Calculated properties

[r2SCAN0] Ba₂₆TmO₂₆N (#225) (remark: 4f levels left out): computed energy gap = 3.1 eV
[DFT-r2SCAN] Y₂Po₂O₇ (#227), (111)-oriented surface (remark: perhaps lowered by a distortion): surface energy σ = 0.7 J m⁻²
[DFT-r2SCAN] BaPtSb (P63/mmc): average volume per atom = 30 Å³/atom
[DFT-r2SCAN] NaMo₃N₄ (#164): ρ_calc = 7.31 g/cm3, formation energy with respect to competing phases = -26 meV/atom, atomisation energy per atom = 5.23 eV per atom, density of states at the Fermi energy = 0.16 per eV per atom
[DFT-r2SCAN] LiSn2Te3 (P4/mmm), (111) surface (remark: perhaps lowered by a distortion): surface energy σ = 0.2 J m⁻²
[DFT-r2SCAN] CsCu₂Al₃O₆ (#11): enthalpy of formation = -2.4 eV per atom
[r2SCAN+rVV10] BiMnSbS₄ (#36): average volume per atom = 23 Å³/atom
[DFT-PBEsol] LaCo₂Al₉ (#191): enthalpy of formation = -0.4 eV per atom
[DFT-HSE06] magnesium aluminate spinel (#227): enthalpy of formation = -3.1 eV per atom; vs lab value: formation enthalpy = -2299.9 kJ/mol (298 K)
[r2SCAN+rVV10] Y₁₂O₁₁(O₂)₇ (#1): modulus of rigidity = 47 GPa, tensile modulus = 129 GPa
[r2SCAN+rVV10] CdCN₂ (cadmium cyanamide) (#166): average volume per atom = 13 Å³/atom; vs lab value: volume = 13.10 Å³/atom (diffraction)
[DFT-HSE06] CaWN₂ (#187): computed energy gap = 0.4 eV